Crystal	Symmetry	Case	Functional	Remark	Result	observed
BaN<sub>3</sub>Br	P2<sub>1</sub>/m	-	MACE-MPA-0 (machine-learned potential)	-	bulk modulus K 39 GPa	-
MnFe3B4	Pmm2	-	PBEsol+DMFT	-	long-time d-shell moment in the paramagnet (maximum over sites) 1.055 μB; maximum equal-time d-shell moment 2.127 μB	-
beta-germanium nitride	P6<sub>3</sub>/m	substitutional arsenic impurity at the nitrogen site (site 2 of 2), 1 out of 24	DD-r2SCANH	-	calculated energy gap between occupied and unoccupied states 2.399 eV	-
YAlCO	R-3m	-	optB86b-vdW	-	calculated widest DOS gap near the Fermi level E<sub>F</sub> 0.559 eV; calculated energy gap between occupied and unoccupied states 0.559 eV	-
1T-silicon ditelluride	-	substitutional nickel impurity at the silicon site, 1 out of 9	LDA	doubtful	DOS near E<sub>F</sub> (about ±0.4 eV) 0.400 states/eV per atom	-
SrYSe<sub>2</sub>F(100)	P4/nmm	6.1 Å thick film	GGA-PBEsol	doubtful: the gap is so narrow that the bands may be crossed or inverted	calculated bandgap energy 0.04 eV	-
NdPdPb<sub>2</sub>	Cmcm	-	MS0	-	net spin moment 0.85 μB/atom	-
In<sub>3</sub>Ga<sub>2</sub>PSb<sub>4</sub>(11-20)	R3m	8.8 Å thick film	mBEEF	-	calculated bandgap energy 0.97 eV	-
Ru<sub>5</sub>Co	P-3m1	-	HSE	-	DOS near E<sub>F</sub> (about ±0.4 eV) 0.645 states/eV per atom; electron spin polarization in an energy window around E<sub>F</sub> 0.31 %; maximum site-projected spin moment 2.296 μB	-
NdCo2B2	I4/mmm, No. 139	-	PET-OMat-S (machine-learned potential)	-	formation energy per atom -0.49 eV per atom	-
RhAuIn<sub>4</sub>(101)	P4/mmm	11.1 Å thick film	r²SCAN	-	mean NN distance 2.728 Å; distance between the top and bottom atomic planes of the slab 9.159 Å; shortest nearest-neighbor distance 2.684 Å	-
YBiO<sub>3</sub>	C2/c	substitutional arsenic impurity at the bismuth site, 1 out of 8	HISS	-	calculated widest DOS gap near the Fermi level E<sub>F</sub> 4.785 eV; calculated energy gap between occupied and unoccupied states 4.785 eV	YBiO3 (defective fluorite-type cubic, Fm-3m): smallest direct gap 3.6 eV (film, spectroscopic ellipsometry and optical transmission)
Ti4TaAl5	P4/mmm	Pb substituting for Al (site 2 of 3), 1 in 20	r2SCAN+SOC	doubtful: it includes the strain energy of another functional's geometry	substitution energy E<sub>sub</sub> 1.71 eV	-
Hf<sub>2</sub>N<sub>2</sub>Se(11-20)	P6<sub>3</sub>/mmc	7.2 Å thick film	GGA-PBEsol	-	EA 4.33 eV	-
TiRh6Al5	Cmmm	neutral Rh vacancy (next to 7 Al and 1 Ti), 36-atom cell	r2SCAN+rVV10	-	DOS near E<sub>F</sub> (about ±0.4 eV) 0.344 states/eV per atom	-
HfZr<sub>3</sub>NbN<sub>5</sub>	R3m	neutral interstitial oxygen, pure-element reservoirs, 30-atom supercell	GGA-PBEsol	-	E<sub>f</sub> -0.33 eV	-
VRh<sub>3</sub>	Pm-3m	substitutional silicon impurity at the rhodium site, 1 out of 24	HSE12	-	DOS near E<sub>F</sub> (about ±0.4 eV) 0.354 states/eV per atom	-
SrMg<sub>2</sub>Zn<sub>2</sub>In<sub>2</sub>	R-3m	-	GGA-PBEsol	-	DOS near E<sub>F</sub> (about ±0.4 eV) 0.320 states/eV per atom	-
inverse spinel magnesium indium oxide	Imma	substitutional copper impurity at the magnesium site, 1 out of 4	r2SCAN-L	-	net μ<sub>spin</sub> per cell 1.051 μB; maximum site-projected spin moment 0.657 μB	-
Ti<sub>2</sub>MoGa<sub>2</sub>(101)	P4/mbm	12.1 Å thick film	HSE	-	work function 3.95 eV	-
vanadium diboride	P-3m1	substitutional fluorine impurity at the boron site, 1 out of 36	PET-MAD-S 1.6 (machine-learned potential)	-	substitution energy E<sub>sub</sub> 2.28 eV	-
Rh2NiSn	Fm-3m	Ag substituting for Rh, 1 in 16	PBEsol+DMFT	-	long-time d-shell moment in the paramagnet (maximum over sites) 0.717 μB; maximum equal-time d-shell moment 1.151 μB	-
Ca<sub>8</sub>Mg<sub>2</sub>Rh	-	slab cut parallel to the (001) plane, thickness ≈ 13 Å, indices referred to the ordered cell, Ba substituted for the outermost Ca	r²SCAN	-	DOS near E<sub>F</sub> (about ±0.2 eV) 0.996 states/eV per atom	-
Ti<sub>6</sub>FeIn<sub>2</sub>	P-62m	substitutional tungsten impurity at the titanium site (13-fold site), 1 out of 18	r2SCAN+SOC	doubtful: it includes the strain energy of another functional's geometry	substitution energy E<sub>sub</sub> 1.13 eV	-